DFT results

CsAgSe4 [P212121] by DFT (r2SCAN) -> volume per atom 31.9 Å³ per atom; vs lab value: volume = 30.79 Å³/atom (diffraction)
RhIr₃ [Fmmm] by MACE-MPA-0 (machine-learned potential) -> volume per atom 14.3 Å³ per atom
Zr2NbVN4 [P1] by DFT (r2SCAN) -> volume per atom 11.1 Å³ per atom
Ga₂B₃P₅ [Cm] by DFT (r2SCAN) -> volume per atom 14.7 Å³ per atom
InAlS₃ [R3c] by DFT (PBEsol) -> volume per atom 19.2 Å³ per atom
CaTiN2 [Pmmn] by hybrid DFT (HSE06) -> volume per atom 13.3 Å³ per atom; vs lab value: volume = 13.41 Å³/atom (293 K, diffraction)
Ti₄Pt₂Si₃Ge [Amm2] by PET-MAD-S 1.6 (machine-learned potential) -> volume per atom 15.0 Å³ per atom
CsHO [Cmc21] by DFT (r2SCAN) -> volume per atom 18.6 Å³ per atom
elemental sulfur [P3₂21] by vdW-DF3-opt1 -> volume per atom 22.9 Å³ per atom; vs lab value: S (Fddd): volume = 25.52 Å³/atom (diffraction)
Ag₆SnSb [P6̄m2] by MACE-MPA-0 (machine-learned potential) -> volume per atom 19.8 Å³ per atom
Ti₃Si₅Ge [C2] by DFT (r2SCAN) -> volume per atom 14.3 Å³ per atom
KNaO [Cmmm] by SevenNet-0+D3(BJ) (machine-learned potential) -> volume per atom 20.1 Å³ per atom
MgAg₄Al₂ [R3̄m] by DFT (PBEsol) -> volume per atom 17.3 Å³ per atom
FePtNi₂ [Pm] by MACE-MPA-0 (machine-learned potential) -> volume per atom 12.6 Å³ per atom
Ni4Au [C2/m] by DFT (r2SCAN) -> volume per atom 12.0 Å³ per atom
1T-silicon ditelluride by rVV10 -> volume per atom 28.7 Å³ per atom
Ag₄CuIn [P4/mmm] by DFT (r2SCAN) -> volume per atom 17.2 Å³ per atom
Ti₃SnC [P4/mbm] by PET-MAD-S 1.6 (machine-learned potential) (remark: doubtful) -> volume per atom 15.1 Å³ per atom
Ge₃Sn₂Pb₃ [Fmm2] by DFT (PBEsol) -> volume per atom 32.1 Å³ per atom
Mg₂Au₉ [C2/m] by EAM (force field) -> volume per atom 17.5 Å³ per atom
dilithium peroxide [C2/m] by hybrid DFT (HSE06) -> volume per atom 8.8 Å³ per atom; vs lab value: LiO (P63/mmc): volume = 8.47 Å³/atom (diffraction)
V₃CrAl₅ [Imm2] by DFT (r2SCAN) (remark: doubtful) -> volume per atom 14.8 Å³ per atom
Y₃MnAl₃Si₂ [P6̄2m] by MACE-MPA-0 (machine-learned potential) (remark: not the ground state) -> volume per atom 19.2 Å³ per atom
InAl₃P₂As₂ [Cm] by PET-MAD-S 1.6 (machine-learned potential) -> volume per atom 22.9 Å³ per atom
ordered MgTe₀.₅Se₀.₅ [P4/mmm] by r²SCAN+rVV10 -> volume per atom 23.3 Å³ per atom
Co2AgCu [R-3m] by DFT (PBEsol) -> volume per atom 12.4 Å³ per atom
HfPtSi [Pnma] by hybrid DFT (HSE06) -> volume per atom 16.0 Å³ per atom; vs lab value: volume = 15.91 Å³/atom (diffraction)
ZrVO₄F [C2/m] by MACE-MPA-0 (machine-learned potential) -> volume per atom 14.2 Å³ per atom
LiAuP₂ [C2/m] by DFT (PBEsol) -> volume per atom 18.4 Å³ per atom
Rb4KNaAs2 [P-6m2] by DFT (r2SCAN) -> volume per atom 38.4 Å³ per atom
Mg4SiGeO8 [F-43m] by revTPSS -> volume per atom 9.8 Å³ per atom
CrPS4 [C2/m] by r²SCAN+rVV10 -> volume per atom 20.2 Å³ per atom; vs lab value: CrPS4 (C2): volume = 20.16 Å³/atom (diffraction)